DFT results

crystal  space group  theory  plasma energy ħω_p [eV]  ⟨v_F²⟩^(1/2) [×10⁶ m/s]  total density of states at EF (spin up + spin down) [per eV per atom]  λ  electron-phonon coupling parameter for transport  phonon energy ħω where cumulative λtr(ω) reaches λtr/2 [meV]  lab value
rhombohedral NaZr2AsTe2  R-3m  PBEsol + spin-orbit coupling  2.8  0.48  0.33  0.45  0.61  10  -
LaRhSi3  I4mm  DFT (r2SCAN)  4.3  0.58  0.37  0.54  0.51  20  electron–phonon coupling constant = 0.5 (BaNiSn3-type tetragonal, ceramic, by McMillan's formula, specific heat with McMillan inversion)